Calculated properties

- AgCuCoSn (#216), at 2.5 GPa: PBEsol (remark: doubtful) net spin moment 0.14 μB per atom
- V2Pt3SSe9 (P3m1): LAK net spin moment 0.16 μB per atom
- ZrMn9In2 (P4/mbm): PBE net spin moment 0.19 μB per atom
- K2NiF4-type Sr2MnO4, +1% uniaxial strain along [110]: PBEsol net spin moment 0.00 μB per atom
- MnAu (#221): PBEsol (remark: not the ground state) net spin moment 2.02 μB per atom
- PtNi (#129), on the lattice of RuNi: r2SCAN net spin moment 0.49 μB per atom [experimental value: unstrained Ni0.5Pt0.5 (alloy, Fm-3m): saturation moment per atom = 0.22 μB (average moment per atom)]
- Fe3CoB4 (#44): PBE net spin moment 0.54 μB per atom
- D03 Fe3Ga: PBE net spin moment 1.54 μB per atom
- CaMn2As2 (#164), -1% biaxial strain in the (0001) plane: PBEsol net spin moment 0.00 μB per atom
- MnCl2 (#137), on the lattice of ZnCl2: PBE0 net spin moment 1.67 μB per atom
- PtFeCo3Ni3 (#99): PBE net spin moment 1.26 μB per atom
- Mn2Al2PbGe (P4mm): LDA net spin moment 0.51 μB per atom
- CrBr2 (P-1): PBE+D3(BJ) net spin moment 0.00 μB per atom
- BaCaRuO4 (#107): PBE net spin moment 0.14 μB per atom
- α-Cr2O3: LAK (remark: not the ground state) net spin moment 1.20 μB per atom
- Hf2VSe6, freestanding sheet, -2.4% biaxial strain in its plane: WC net spin moment 0.13 μB per atom
- Mo3ReS4Se4 (#156), -2.25% biaxial strain in the (0001) plane, other dimensions held: PBE+D3(BJ) net spin moment 0.00 μB per atom
- VFeCoGe (F-43m): RPBE net spin moment 0.49 μB per atom [experimental value: VFeCoGe (alloy, Im-3m): saturation moment per atom = 0.4481 μB (100 K, magnetization isotherm to 3 T)]
- RuFe2Pt (#123), -0.8% uniaxial strain along [110]: PBEsol net spin moment 0.00 μB per atom
- Mn3Co2Ni (#123), +1.6% biaxial strain in the (001) plane: LDA (VWN) net spin moment 2.12 μB per atom
- Fe5Co (P-3m1): LDA net spin moment 2.33 μB per atom
- TiCoNi2 (#38): PBE net spin moment 0.21 μB per atom
- VAl3O6 (#146), -2% biaxial strain in the (0001) plane: PBE net spin moment 0.20 μB per atom
- Fe2PtNi (Pmm2): PW91 net spin moment 1.59 μB per atom